When BaZn$_{2}$O$_{3}$ in Cmc2$_{1}$, orthorhombic (temperature: 300) is calculated with hybrid DFT (HSE06), the κ$_{L}$ along the highest-κ$_{L}$ direction (BTE, HSE06, 300 K) is 3.89 W/m·K, the isotopically pure mean κ$_{L}$ at 300 K (HSE06, BTE) is 3.40 W/m·K, the four-phonon scattering fraction for heat-carrying phonons at 300 K (BTE, HSE06) is 9.0 %, the cutoff MFP giving half of the total lattice thermal conductivity at 300 K by the BTE with the HSE06 hybrid functional is 42.5 nm, the phonon thermal conductivity along a at 300 K from the BTE with HSE06 force constants is 2.76 W/m·K and the lattice contribution to the thermal conductivity along b at 300 K (Boltzmann transport, HSE06 hybrid functional) is 3.46 W/m·K. We ran DFT-PBEsol on Hf$_{5}$TaC$_{6}$ in C2/m, monoclinic and found that its resistivity ρ at 300 K is 13.4 μΩ·cm. We ran r²SCAN+rVV10 on RbLa$_{2}$Ag$_{3}$Te$_{8}$ in P4mm, tetragonal and found that its bulk modulus is 37 GPa. When the (1 1 2) face of α-ZnCl$_{2}$ is calculated with r²SCAN+rVV10, the E$_{surf}$ is 0.39 J m⁻². We ran Boltzmann equation in r²SCAN+rVV10 on InGeTe3 in P-31m and found that its coherence fraction κ$_{C}$/(κ$_{P}$ + κ$_{C}$) at 300 K from r2SCAN BTE calculations is 5.98 %, its lattice thermal conductivity anisotropy κ$_{max}$/κ$_{min}$ at 300 K (dispersion-corrected r2SCAN) is 2.98, its smallest principal value of the lattice thermal conductivity tensor at 300 K from the Boltzmann transport equation with r²SCAN is 0.76 W/m·K, its mean relative phonon linewidth at 300 K (dispersion-corrected r2SCAN) is 2.7 % and its Tr(κ$_{L}$)/3 at 300 K from DFT (r2SCAN) and the Boltzmann transport equation is 1.75 W/m·K. As measured, InGeTe3 (R-3) has a thermal conductivity of 1.083 W/(m K) (polycrystal, 300 K, less the electrons' part, total conductivity less the Wiedemann-Franz electronic part). When wollastonite (CaSiO$_{3}$) in P$\bar{1}$, triclinic is calculated with r²SCANh, the magnetic moment per atom is 0.00 μ_B/atom. When Ga$_{2}$Te$_{5}$ in I4/m, tetragonal is calculated with DD-RSH-CAM with spin-orbit coupling, the calculated E$_{g}$^dir − E$_{g}$ (DD-RSH-CAM) is 0.04 eV. We ran r²SCAN+rVV10 on CdZn$_{2}$Te$_{3}$ in Cc, monoclinic and found that its κ$_{L}$ along the highest-κ direction at 300 K (r2SCAN, BTE) is 6.10 W/m·K. We ran hybrid DFT (HSE06) on LiScO$_{2}$ in I4$_{1}$/amd, tetragonal (temperature: 300) and found that its κ$_{L}$,c (300 K, BTE, HSE06) is 5.95 W/m·K. We ran strained cells' stresses (r²SCAN) on Sr2Sn in Pnma and found that its longitudinal modulus used as AMSET input is 48 GPa. We ran r²SCAN's bands fitted to HSE06's (with spin-orbit coupling) on chalcopyrite MgSnAs$_{2}$ and found that its E$_{g}$ used (HSE06+SOC) is 1.20 eV. We ran r²SCAN, from the optical spectrum on Li2AgAl2 in R-3m and found that its ħω_p (Drude) is 6.42 eV. When La$_{4}$Ir in I4$_{1}$/amd, tetragonal is calculated with r²SCAN, from the optical spectrum, the ħω_p (Drude) is 3.03 eV. We ran DFT (r2SCAN) on Li$_{5}$Ba$_{3}$Cu$_{2}$ in P4/mbm, tetragonal and found that its volume is 29.8 Å3/atom. When Y$_{5}$AuSe$_{4}$ in I4/m, tetragonal is calculated with r²SCAN+rVV10, the E$_{form}$ is -1.85 eV/atom. When Cs$_{2}$Sb$_{3}$Te$_{6}$ in C2/m, monoclinic is calculated with r²SCAN+rVV10, the E$_{form}$ is -0.43 eV/atom. When wurtz-stannite Cu$_{2}$HgSiS$_{4}$ is calculated with DFT (r2SCAN), the lattice thermal conductivity κ$_{a}$ at 300 K from r2SCAN BTE calculations is 1.70 W/m·K, the lattice thermal conductivity along the b axis at 300 K (BTE, r2SCAN) is 1.18 W/m·K, the c-axis phonon thermal conductivity κ$_{ph}$ at T = 300 K (Boltzmann transport equation, r²SCAN meta-GGA) is 1.55 W/m·K, the κ-weighted median phonon MFP (r2SCAN, BTE, 300 K) is 90.7 nm, the κ$_{L}$ (avg., isotopically pure, 300 K, r2SCAN-BTE) is 1.48 W/m·K and the proportion of heat-carrying phonon scattering due to four-phonon interactions in an r2SCAN BTE calculation at 300 K is 22.3 %. When the (11-1) surface of SrP2 in P21/c is calculated with r²SCAN+rVV10, the E$_{surf}$ is 0.81 J m⁻². We ran DFT (r2SCAN) on spinel CuZr$_{2}$S$_{4}$ and found that its bulk modulus is 94 GPa. When BaBS$_{3}$ in P2$_{1}$/c, monoclinic is calculated with r²SCAN+rVV10, the magnetic moment per atom is 0.00 μ_B/atom. When the (11$\bar{2}$1) face of beta-Nb$_{2}$N in P$\bar{3}$1m, trigonal is calculated with DFT-PBEsol, the E$_{vac}$ − E$_{F}$ is 4.11 eV. We ran hybrid DFT (HSE06) on BiTeI in P3m1, trigonal and found that its calculated smallest direct band-gap energy E$_{g}$,dir is 1.73 eV. In experiments on BiTeI (P-3m1), the band gap is 0.38 eV. We ran r²SCAN, for the best-conducting or the mean polarisation on Nb$_{2}$Mo$_{2}$C$_{3}$ in C2/m, monoclinic (remark: above a zero of ε1 at 0.69 eV that is too damped to count) and found that its lowest plasmon energy for the electric field along the most conductive direction or averaged over directions is 23.96 eV. We ran Boltzmann equation in r²SCAN on GaTiO$_{3}$ in P$\bar{3}$, trigonal and found that its ratio of maximum to minimum directional lattice thermal conductivity at 300 K from the Boltzmann transport equation with the r2SCAN functional is 1.33, its smallest principal value of the lattice thermal conductivity tensor at 300 K from the Boltzmann transport equation with r²SCAN is 11.34 W/m·K, its mean relative phonon linewidth at 300 K (r2SCAN) is 2.9 % and its Tr(κ$_{L}$)/3 at 300 K from DFT (r2SCAN) and the Boltzmann transport equation is 13.84 W/m·K.